Calculated properties

Q: What does DFT (LDA) give for fcc Ti?
A: The V/N is 16.1 Å^3/atom.
Experiment gives Ti (P63/mmc) a volume of 17.66 Å³/atom (diffraction).

Task: estimate the DFT-PBE result for ordered Mg0.5Cd0.25Zn0.25O (P4/mmm) (-2% biaxial strain parallel to (110)).
Answer: V/N 10.8 Å^3/atom

Task: estimate the BLYP+D3 result for C2TeZn5 (P-62m) (-1% biaxial strain parallel to (0001)).
Answer: V/N 16.6 Å^3/atom

Task: estimate the SevenNet-l3i5 (machine-learned potential) result for the ruthenium iridium germanide RuIrGe (P4/nmm) (remark: doubtful: it relaxed to a cell whose proportions differ from the given one's by over 8%).
Answer: V/N 14.8 Å^3/atom

Task: estimate the DFT-PBE result for CuGaSSe (P3m1) (+1% biaxial strain in the (11-20) plane).
Answer: V/N 21.7 Å^3/atom

Task: estimate the PET-OMAD-S (machine-learned potential) result for ordered Ge1.5Si1.5N4 (C2) (uniaxially strained by -1% along [001]).
Answer: V/N 10.4 Å^3/atom

Task: estimate the DFT-PBEsol result for ordered Zr0.75Ti0.25N (Pm-3m).
Answer: V/N 11.3 Å^3/atom

Q: What does DFT-PBEsol give for the sodium nickel palladium arsenide Na4NiPdAs4 (C2/m)?
A: The V/N is 21.3 Å^3/atom.